[TASK] Hg4SSe3 (R3m): computed VBM–CBM gap = 0.00 eV
[DFT-PBEsol] tetragonal Cd2SiTe4 (I-42m), in the Mg2SiTe4 lattice: computed VBM–CBM gap = 1.40 eV
[DD-RSH-CAM] wurtzite GaP: computed VBM–CBM gap = 2.22 eV; vs experiment: GaP (P63mc): band gap 2.19 eV (nanostructure, film, 10 K, photoluminescence excitation)
[DFT-HSE06] tetragonal Ag2AuTlTiO4 (P-42m): computed VBM–CBM gap = 1.53 eV
[DFT-HSE06] trigonal La4Lu2O9 (P-3m1): computed VBM–CBM gap = 5.46 eV
[WC] trigonal MnRu3Ga2 (P-3m1), in the MnNi3Ga2 lattice: computed VBM–CBM gap = 0.00 eV
[DFT (LDA)] monoclinic Ti2IClBr4 (Pm) (remark: doubtful: the gap is so narrow that the bands may be crossed or inverted): computed VBM–CBM gap = 0.05 eV
[DFT-HSE06] orthorhombic BaCaZnAs2 (Cmc21): computed VBM–CBM gap = 1.09 eV